tetragonal MgH2
functional: r2SCAN
mean atomic volume: 10.0 Å^3/atom
experimental value: volume 10.27 Å³/atom (diffraction)

MnCO3 (space group P2/c, #13)
functional: r2SCAN+U
mean atomic volume: 10.7 Å^3/atom
experimental value: MnCO3 (R-3c): volume 10.32 Å³/atom (diffraction)

Ca4SeS3 (space group P4/mmm, #123)
functional: r2SCAN
mean atomic volume: 23.9 Å^3/atom

Sr3PtO6 (space group R-3)
functional: r2SCAN
mean atomic volume: 16.0 Å^3/atom

MnOF (space group C2/m, #12)
functional: r2SCAN+U
mean atomic volume: 11.2 Å^3/atom

Nb2CS MAX phase (space group P63/mmc)
functional: r2SCAN
mean atomic volume: 13.8 Å^3/atom

Ho(SeO3)Cl (space group Pnma, #62)
functional: r2SCAN
mean atomic volume: 18.3 Å^3/atom
experimental value: volume 18.24 Å³/atom (293 K, diffraction)

Cu2InGaS4 (space group I-42m, #121)
functional: r2SCAN
mean atomic volume: 19.8 Å^3/atom

Dy3GaS6 (space group Cmc21)
functional: r2SCAN
mean atomic volume: 22.8 Å^3/atom

La3GaCrS7 (space group P63)
functional: r2SCAN
mean atomic volume: 22.9 Å^3/atom

USnTe (space group P4/nmm, #129)
functional: r2SCAN+rVV10
mean atomic volume: 28.3 Å^3/atom
experimental value: volume 27.61 Å³/atom (diffraction)

Li6O(PO4)Br (space group F-43m, #216)
functional: r2SCAN
mean atomic volume: 10.9 Å^3/atom

WS2 (space group P-6m2, #187)
functional: r2SCAN+rVV10
mean atomic volume: 18.7 Å^3/atom
experimental value: WS2 (R3m): volume 17.74 Å³/atom (diffraction)

SrCuP (space group P6_3/mmc, #194)
functional: r2SCAN
mean atomic volume: 20.7 Å^3/atom

VSe3 (space group P2_1/m, #11)
functional: r2SCAN+rVV10
mean atomic volume: 21.8 Å^3/atom

NaFePO4 (space group Pnma)
functional: r2SCAN+U
mean atomic volume: 11.1 Å^3/atom
experimental value: volume 11.43 Å³/atom (296 K, diffraction)

Ag2CdSiSe2S2 (space group Fmm2)
functional: r2SCAN
mean atomic volume: 23.9 Å^3/atom

Ho2NiB4O10 (space group P2_1/c, #14)
functional: r2SCAN+U
mean atomic volume: 8.9 Å^3/atom
experimental value: volume 9.02 Å³/atom (diffraction)

pyrite-type RuTe2
functional: r2SCAN
mean atomic volume: 22.3 Å^3/atom
experimental value: volume 21.75 Å³/atom (diffraction)

La2Ti3O9 (space group C2/m, #12)
functional: r2SCAN
mean atomic volume: 12.5 Å^3/atom

AgCuPtO4 (space group C2/m, #12)
functional: r2SCAN
mean atomic volume: 12.0 Å^3/atom

NaErO2 (space group C2/c, #15)
functional: r2SCAN
mean atomic volume: 13.1 Å^3/atom
experimental value: volume 13.45 Å³/atom (diffraction)

BaGa2Se2S2 (space group Cccm, #66)
functional: r2SCAN+rVV10
mean atomic volume: 27.1 Å^3/atom

Cu2UO2(PO4)2 (space group C2/m, #12)
functional: r2SCAN
mean atomic volume: 13.1 Å^3/atom